| Compound | Symmetry | System | observed | Theory | Remark | Result |
|---|---|---|---|---|---|---|
| CuAu-ordered Ga0.5Al0.5As | - | - | - | HSEsol | - | computed band gap 1.62 eV |
| KRbAu2 | Fm-3m | -1.6% biaxial strain in the (001) plane | - | PBEsol+D3 | without LO-TO splitting | highest optical phonon frequency at Γ 129 cm^-1 |
| Ge3O8Pb | Cmmm, #65 | - | - | PBEsol | - | formation energy -1.45 eV per atom |
| O6RuSr2Zr | P4/mbm, #127 | - | - | LDA | - | D(E) averaged from about 0.4 eV below to about 0.4 eV above E_F 0.364 states/eV per atom |
| CrNi2O5 | Cmcm, #63 | - | - | r2SCAN | - | magnetic moment per atom 0.50 μB per atom |
| ordered In0.5Al0.5Sb0.25P0.25As0.5 | P1, #1 | P1-ordered, unlike-pair fraction 67% | - | r2SCAN | - | conduction-band effective mass 0.11 m_e |
| Ag9BiInSn | Amm2, #38 | - | - | MACE-MPA-0 (machine-learned potential) | - | lowest ω_opt(Γ) (< 0 if imaginary) 33.47 cm^-1 |
| IrTe2 | P-3m1 | +1% biaxial strain in the (0001) plane | unstrained IrTe2 (C2): volume 23.77 Å³/atom (100 K, diffraction) | PBE+D3(BJ) | - | atomic volume 23.9 Å3/atom |
| MgN2Sn | I-42d, #122 | - | - | PBEsol | - | conduction-band effective mass 0.13 m_e |
| ordered LiTa0.5Nb0.5O3 | R3, #146 | - | - | mBJ | - | hole effective mass (harmonic mean over directions) 2.496 m_e |
| Ni2SSc2Sn | R3m, #160 | (0001) biaxial strain, ε_∥ = +2%, ε_⊥ = 0 | - | LDA | doubtful | D(E) averaged from about 0.2 eV below to about 0.2 eV above E_F 0.138 states/eV per atom |
| LiSbTe2 | C2, #5 | - | - | MACE-MPA-0 (machine-learned potential) | - | formation energy -0.44 eV per atom |
| InLiO2 | P6_3/mmc, #194 | at a pressure of 4 GPa | - | PBE0@PBE | - | computed minimum vertical band gap 4.077 eV |
| La2RuAlO6 | R-3 | -1% uniaxial strain along [0001] | - | r2SCAN | - | D(E) averaged from about 0.2 eV below to about 0.2 eV above E_F 0.424 states/eV per atom; spin polarisation in the vicinity of the Fermi level -99.89 %; largest single-site spin moment (m_max) 0.739 Bohr magnetons |
| Li2MgSi2O6 | R-3 | at 12 GPa | - | PET-OMAD-S (machine-learned potential) | - | atomic volume 8.0 Å3/atom |
| ClScTe | - | atomically thin sheet, uniaxially strained by -1% along a shortest lattice vector | - | r2SCAN+rVV10 | - | conduction-band effective mass 0.88 m_e |